DFT results

At the r²SCAN+rVV10 level, BiAs2S4 (P1, no. 1) shows a volume of 25 Å^3/atom.
At the hybrid DFT (HSE06) level, chalcopyrite silver indium ditelluride (ISPIN = 1) shows a volume of 34 Å^3/atom. When AgInTe2 (I-42d) is measured, the volume is 33.02 Å³/atom (diffraction).
According to r²SCAN+rVV10, ZnAl(HAsO4)(AsO4)·2H2O (P2_1, no. 4) (ISPIN = 1) has a volume of 10 Å^3/atom.
At the DFT (r2SCAN) level, YAsS (Pnma) shows a volume of 21 Å^3/atom.
At the DFT (r2SCAN) level, Ce2SeS (P4/mmm) shows a volume of 26 Å^3/atom.
At the r²SCAN+rVV10 level, Cs2TcI4Cl2 (I4/mmm, no. 139) shows a volume of 38 Å^3/atom.
According to DFT (r2SCAN), RuBe3Cd4Sn8P16 (I-4, no. 82) has a volume of 23 Å^3/atom.
According to r²SCAN+rVV10, ordered Sn0.75Ge0.25Te (R3m, no. 160) has a volume of 31 Å^3/atom.
At the r²SCANh level, Mg15PbC8 (F-43m, no. 216) shows a volume of 14 Å^3/atom.
According to r²SCAN+rVV10, Al8As7N (F-43m, no. 216) has a volume of 21 Å^3/atom.
According to DFT (r2SCAN), Hf2CuAs (P2_1/m, no. 11) has a volume of 17 Å^3/atom.
According to DFT-PBEsol, Y3C2 (Fddd) has a volume of 20 Å^3/atom.
At the DFT (r2SCAN) level, CsZn4P3 (P4/mmm) shows a volume of 21 Å^3/atom. In experiments on it, the volume is 21.56 Å³/atom (200 K, diffraction).
According to HSE06+D3, MgGa2Te4 (P-3m1, no. 164) has a volume of 29 Å^3/atom.
According to r²SCAN+rVV10, ThCu4Al8 (I4/mmm, no. 139) has a volume of 15 Å^3/atom.
According to DFT (r2SCAN), CaReN3 (C2/c, no. 15) has a volume of 15 Å^3/atom.
According to r²SCAN+U, Tm2MnGe4O12 (Cmme, no. 67) has a volume of 13 Å^3/atom.
According to DFT (r2SCAN), CeCoSi (P4/nmm, no. 129) has a volume of 19 Å^3/atom.
At the DFT (r2SCAN) level, ZrPt2Si2 (I4/mmm, no. 139) shows a volume of 16 Å^3/atom.
At the DFT (r2SCAN) level, TlFeSe2 (C2/m) shows a volume of 27 Å^3/atom. When it is measured, the volume is 25.75 Å³/atom (diffraction).
According to r²SCAN+rVV10, LiRh (P-6m2, no. 187) has a volume of 13 Å^3/atom.
According to DFT (r2SCAN), Cs2Mn2C12O12·2H2O (P2_1/c, no. 14) has a volume of 12 Å^3/atom.
According to r²SCAN+rVV10, Co2NbSe2 (Pnma, no. 62) has a volume of 17 Å^3/atom.
At the r²SCAN+rVV10 level, Sr4GaSb (Pmn2_1, no. 31) shows a volume of 36 Å^3/atom.
At the r²SCAN+rVV10 level, CaCdSe2 (P-4m2) shows a volume of 32 Å^3/atom.
At the DFT (r2SCAN) level, CaPd2As (Pnma, no. 62) shows a volume of 19 Å^3/atom.
At the r²SCAN+U level, AlVO3 (R3c, no. 161) shows a volume of 9 Å^3/atom.
According to DFT (r2SCAN), Cu16Al32F (I-42m, no. 121) (ISPIN = 1) has a volume of 14 Å^3/atom.
At the DFT (r2SCAN) level, LiAu3Ga (P2_1/m, no. 11) shows a volume of 17 Å^3/atom.
At the r²SCAN+rVV10 level, Nb2Te2Se (C2/m, no. 12) shows a volume of 23 Å^3/atom.
According to DFT (r2SCAN), dipotassium manganate (Pnma, no. 62) has a volume of 16 Å^3/atom. When it is measured, the volume is 16.65 Å³/atom (diffraction).
At the hybrid DFT (HSE06) level, ordered CdTe0.25Se0.75 (Pmm2, no. 25) shows a volume of 30 Å^3/atom.